Computed values

SevenNet-0 (machine-learned potential) gives ZnCdCu₂F₈ (No. 97) a volume per atom of 12.0 Å^3/atom.

MACE-MPA-0 (machine-learned potential) gives Sr₂RuNbO₆ (No. 123) a volume per atom of 13.3 Å^3/atom.

Experimentally, WP (Pnma) has a volume of 14.39 Å³/atom (diffraction). GGA-PBEsol gives WP (P-6m2) a volume per atom of 14.3 Å^3/atom.

When Sn (I41/amd) is measured, the volume is 27.05 Å³/atom (diffraction). GGA-PBE gives hexagonal diamond Sn (P63/mmc) a volume per atom of 36.4 Å^3/atom.

Measurements on Pt (Fm-3m) at ambient pressure find a volume of 15.08 Å³/atom (diffraction). MEAM (force field) gives Pt (Fm-3m) (at 3 GPa) a volume per atom of 14.9 Å^3/atom.

PET-OMAD-S (machine-learned potential) predicts that BiSb3SeTe5 (Imm2) (+1.5% biaxial strain in the (001) plane) has a volume per atom of 30.6 Å^3/atom.

r²SCAN gives HfZrSiPd (No. 6) a volume per atom of 18.3 Å^3/atom.

revPBE predicts that Cs₄NBr (No. 215) has a volume per atom of 70.6 Å^3/atom.

rigid-ion Morse (force field) predicts that Sr₂ZrSnO₆ (No. 87) ((100) in-plane biaxial strain of -0.8%) has a volume per atom of 13.6 Å^3/atom.

LDA gives ordered Hf₀.₅Zr₀.₅O₂ (No. 59) ((001) in-plane biaxial strain of +1.6%) a volume per atom of 10.9 Å^3/atom.

When unstrained HfO2 (P21/c) is measured, the volume is 11.53 Å³/atom (diffraction). GGA-PBE gives cotunnite hafnium dioxide ((010) in-plane biaxial strain of +1%) a volume per atom of 10.1 Å^3/atom.

GGA-PBEsol gives Al₃As₂Sb (No. 156) ((112̄0) in-plane biaxial strain of -4.5%) a volume per atom of 23.8 Å^3/atom.